DFT results

In experiments on TiO2 (Pbca), the volume is 10.72 Å³/atom (diffraction). At the DFT-PBE level, brookite TiO2 (space group Pbca) shows a volume per atom of 11.0 Å^3/atom.
When PbHfO3 (Pbam) is measured, the volume is 14.12 Å³/atom (diffraction). According to DFT-PBEsol, PbHfO$_3$ (space group No. 38) has a volume per atom of 14.1 Å^3/atom.
According to DFT (r2SCAN), ordered Mg$_{0.75}$Zn$_{0.25}$O (space group No. 187) has a volume per atom of 11.0 Å^3/atom.
At the DFT-PBEsol level, BiAs (space group No. 194) shows a volume per atom of 26.7 Å^3/atom.
According to GFN1-xTB (tight binding), ordered AlAs$_{0.8}$Sb$_{0.2}$ (space group No. 119) ((001) in-plane biaxial strain of -0.5%) has a volume per atom of 22.3 Å^3/atom.
At the PBE+D3 level, Na3ClI2 (space group P-3m1) shows a volume per atom of 29.3 Å^3/atom.
Measurements on unstrained TiMn2 (P63/mmc) find a volume of 13.38 Å³/atom (diffraction). At the DFT-PBEsol level, TiMn$_2$ Laves phase ((0001) in-plane biaxial strain of +2%) shows a volume per atom of 12.4 Å^3/atom.
At the DFT-PBE level, Sn2GeSi (space group R3m) shows a volume per atom of 29.0 Å^3/atom.
According to DFT-PBE, ordered Hf$_{0.75}$Zr$_{0.25}$N (space group No. 65) ((001) in-plane biaxial strain of +1%) has a volume per atom of 11.9 Å^3/atom.
When KCrS2 (R-3m) is measured, the volume is 19.99 Å³/atom (diffraction). According to MACE-MPA-0 (machine-learned potential), KCrS$_2$ (space group No. 166) has a volume per atom of 20.5 Å^3/atom.
In experiments on H2O (I41/amd), the volume is 6.20 Å³/atom (diffraction). At the PBE+D3(BJ) level, ice VIII (H$_2$O) (space group No. 141) shows a volume per atom of 6.2 Å^3/atom.
At the DFT-PBE level, ordered In$_{0.5}$Ga$_{0.5}$Sb (space group No. 156) shows a volume per atom of 33.7 Å^3/atom.
According to PBEsol+D3(BJ), AlBN$_2$ (space group No. 187) has a volume per atom of 11.6 Å^3/atom.
According to DFT-PBE, Cr$_3$Fe$_2$NiC (space group No. 227) has a volume per atom of 10.6 Å^3/atom.
At the DFT-PBEsol level, In$_2$B$_2$P$_3$As (space group No. 25) ((100) in-plane biaxial strain of +0.75%) shows a volume per atom of 18.3 Å^3/atom.
At the DFT (r2SCAN) level, TiNbSi$_2$ (space group No. 71) shows a volume per atom of 15.1 Å^3/atom.
According to PET-OMat-S (machine-learned potential), ordered FeAs$_{0.5}$Sb$_{0.5}$ (space group No. 38) ((001) in-plane biaxial strain of +3%) has a volume per atom of 16.4 Å^3/atom.
According to DFT-PBE, SbGa$_2$P$_2$As (space group No. 44) ((100) in-plane biaxial strain of -3%) has a volume per atom of 22.8 Å^3/atom.
At the DFT-PBE level, ordered Sn$_{0.25}$Si$_{0.75}$O$_2$ (space group No. 71) shows a volume per atom of 9.2 Å^3/atom.
At the DFT (r2SCAN) level, CdHgSeTe (space group No. 156) (-0.5% [0001] uniaxial strain) shows a volume per atom of 32.2 Å^3/atom.
According to DFT (r2SCAN), W$_3$Ti$_2$Si$_4$ (space group No. 12) has a volume per atom of 14.5 Å^3/atom.
According to PET-OMat-S (machine-learned potential), RuGe (space group No. 194) has a volume per atom of 18.9 Å^3/atom.
At the GFN1-xTB (tight binding) level, ordered In$_{0.5}$Ga$_{1.5}$O$_3$ (space group No. 148) (12% unlike-species pairs, R$\bar{3}$ ordering) shows a volume per atom of 11.1 Å^3/atom.
Experiment gives SiS2 (I-42d) a volume of 21.34 Å³/atom (diffraction). At the rev-vdW-DF2 level, tetragonal SiS2 (space group I-42d) shows a volume per atom of 21.5 Å^3/atom.
According to DFT-PBE, TaFeAs (space group No. 62) has a volume per atom of 14.0 Å^3/atom.
According to DFT-PBE, HfTiWN3 (space group P3m1) has a volume per atom of 10.5 Å^3/atom.
As measured, unstrained LiNbO3 (R3c) has a volume of 10.62 Å³/atom (300 K, diffraction). According to DFT (LDA), ferroelectric LiNbO3 (space group R3c) (-1.5% biaxial strain in the (0001) plane) has a volume per atom of 10.0 Å^3/atom.
According to DFT (r2SCAN), ordered Sn$_{0.75}$Si$_{0.25}$O$_2$ (space group No. 148) (+3% [11$\bar{2}$0] uniaxial strain) has a volume per atom of 10.2 Å^3/atom.
According to PBE+D3(BJ), ordered MoS$_{1.5}$Te$_{0.5}$ (space group No. 44) (+1.6% [100] uniaxial strain) has a volume per atom of 19.4 Å^3/atom.
At the PET-MAD-S 1.6 (machine-learned potential) level, cubic Laves phase LuAl2 (space group Fd-3m) (+0.75% biaxial strain in the (001) plane) shows a volume per atom of 19.4 Å^3/atom.
At the SevenNet-0 (machine-learned potential) level, Ni4MnCu3 (space group I4/mmm) shows a volume per atom of 11.6 Å^3/atom.
According to DFT-PBE, InGa$_2$AlO$_6$ (space group No. 146) (23% unlike-species pairs, R3 ordering) has a volume per atom of 10.5 Å^3/atom.